First-principles data

Compound  Space group  Case  Method  Remark  Result  measured
rhombohedral In5AlSb6  R3  -  r2SCAN meta-GGA  -  formation enthalpy -0.2 eV atom⁻¹  -
orthorhombic NiGe  Pnma  (010) in-plane biaxial strain of +0.8%  MACE-MPA-0 (machine-learned potential)  -  energy relative to the unstrained structure 0.613 meV/atom; average in-plane normal stress (+ tensile, − compressive) 0.889 GPa  -
rhombohedral GaS  R-3m  -3% [11-20] uniaxial strain  r2SCAN+D3(BJ)  -  cell volume per atom 21 Å^3/atom  unstrained GaS (P63/mmc): volume = 21.57 Å³/atom (diffraction)
monoclinic Cu2ZnSiO4  C2/m  -  GGA-PBEsol  -  formation enthalpy -1.5 eV atom⁻¹  -
rhombohedral ordered AlSb0.75As0.25  R-3m  -  HSE06 hybrid DFT  without LO-TO splitting  ω_max(Γ) 283 cm-1  -
rhombohedral Ti2YS  R3m  -  BEEF-vdW  -  theoretical electronic band gap 0.0 eV  -
tetragonal ordered Mg0.5Cd0.5S0.5Se0.5  P4/mmm  -  DFT-LDA  -  cell volume per atom 20 Å^3/atom  -
tetragonal RbScO2  P4/nmm  -  DFT-LDA  -  theoretical smallest direct gap 3.576 eV  -
trigonal RbAg3Te2  P-3m1  -  r2SCAN meta-GGA  -  lattice parameter along the a axis 5.915 Å; unit-cell edge length c 7.244 Å; ρ 5.025 g/cc; mean NN distance 2.859 Å  -
PtPd2NiGe2  P-4m2  -  GAM  -  theoretical electronic band gap 0.0 eV  -
Lu2Sc4Bi3Te3  C2/m  -  HSE06 hybrid DFT  -  density of states N(E) averaged over approximately EF ± 0.4 eV 0.435 states/eV per atom; energy relative to the composition-weighted average of Sc2BiTe and Lu2BiTe in their R-3m forms 3.439 meV/atom  -
K2CaZrS4  P2/m  -  GGA-PBEsol  -  cell volume per atom 24 Å^3/atom  -
InGa2B2Sb5  R3m  -  r2SCAN+SOC  -  formation enthalpy 0.2 eV atom⁻¹  -
trigonal SrMgPCl  P3m1  -  r2SCAN meta-GGA  -  cell volume per atom 27 Å^3/atom  -
Zr4S7Te  R3m  on the lattice of Sn4S7Te  r2SCAN meta-GGA  -  mean NN distance 2.597 Å; mean distance between the zirconium site and the 6 closest atoms 2.617 Å  -
monoclinic NaBaBO3  C2/m  -  r2SCAN+D3(BJ)  -  formation enthalpy -2.8 eV atom⁻¹  -
rhombohedral Hg6ZnS2Se5  R3m  -  r2SCAN meta-GGA  -  ρ 7.449 g/cc; mean NN distance 2.578 Å; lattice parameter along the a axis 4.260 Å; unit-cell edge length c 73.53 Å; mean distance between the mercury site and the 4 closest atoms 2.632 Å  -
fcc Ag  -  (111) in-plane biaxial strain of +3%  SCAN+rVV10  -  density of states N(E) averaged over approximately EF ± 0.2 eV 0.261 states/eV per atom; mean carrier speed at the Fermi energy 14.62 10⁵ m/s; Drude ħω_p (rms average over x, y and z) 9.162 eV; Drude plasma frequency for light polarized in the basal plane 9.093 eV; intraband plasma frequency ωp (E ∥ c) 9.300 eV; direction-averaged ρλ 8.733 10⁻¹⁶ Ω m²  unstrained Ag (Fm-3m): plasma energy = 9.1 eV (Drude model parameter), plasma energy = 9.01 eV, plasma energy = 9 eV
tetragonal Ti2NiPtGe2  P-4m2  -  PET-OMAD-S (machine-learned potential)  -  cell volume per atom 16 Å^3/atom  -
trigonal Na3In3SeS5  P31m  1.5 GPa  HSE06 hybrid DFT  -  ΔV/V -2.826 %  -
tetragonal ordered Pd2Ge0.5Si0.5  P4/mmm  -  DFT-LDA  -  density of states N(E) averaged over approximately EF ± 0.2 eV 0.295 states/eV per atom  -
orthorhombic Li2Al  Cmcm  -  GGA-PBEsol  -  ρ 1.401 g/cc; mean NN distance 2.692 Å; lattice parameter along the a axis 4.576 Å; unit cell dimension b 9.532 Å; unit-cell edge length c 4.442 Å; mean distance between the aluminum site and the 14 closest atoms 2.932 Å  -
tetragonal ordered In0.5Ga0.375Al0.125As  P-4m2  -  PET-OMat-S (machine-learned potential)  -  G_Hill 29.47 GPa; Hill Young's modulus EH 74.54 GPa; elastic constant C11 98.98 GPa; elastic constant C12 20.43 GPa; elastic constant C13 39.19 GPa; elastic constant C33 80.09 GPa  -
rhombohedral K2CdGeCl6  R3  -  MS-B86bl  -  formation enthalpy -1.3 eV atom⁻¹  -
KB3S5  P1  -  HSE06 hybrid DFT  without LO-TO splitting  ω_max(Γ) 988 cm-1  -
tetragonal Ca2Zn2OSe2F2  I4/mmm  -  SevenNet-l3i5 (machine-learned potential)  -  elastic constant C44 19.23 GPa; Poisson's ratio νH in the Hill approximation 0.339; longitudinal wave velocity of the polycrystalline aggregate 4.622 km/s; vt (polycrystal) 2.279 km/s; Debye temperature ΘD from the average sound velocity 297.7 K  -
L12 MnPt3  Pm-3m  -  DFT-LDA  -  density of states N(E) averaged over approximately EF ± 0.2 eV 0.866 states/eV per atom; mean carrier speed at the Fermi energy 3.732 10⁵ m/s; spin polarization near the Fermi level 36.70 %; max. atomic spin moment ms 3.636 μB  ordered moment = 3.6 μB (Cu3Au type, for Mn, 77 K, atomically ordered)
cubic MgYCo4  F-43m  -  BEEF-vdW  -  net magnetization 0.8 Bohr magnetons per atom  -
monoclinic Y2ZrN3  C2/m  -  r2SCAN+SOC  -  cell volume per atom 14 Å^3/atom  -
monoclinic In2PbI4  C2/m  -  BEEF-vdW  -  theoretical smallest direct gap 1.940 eV  -
orthorhombic Cs3TaO2S2  Imm2  1 GPa  r2SCAN meta-GGA  -  lowest ω_opt(Γ) (< 0 if imaginary) -72.53 cm-1; average ε∞ 3.058; mean long-wavelength refractive index 1.749  -
trigonal TiMo3S4Te4  P3m1  -0.5% [11-20] uniaxial strain  r2SCAN+D3(BJ)  -  mean lateral strain ε_lat 0.140 %  -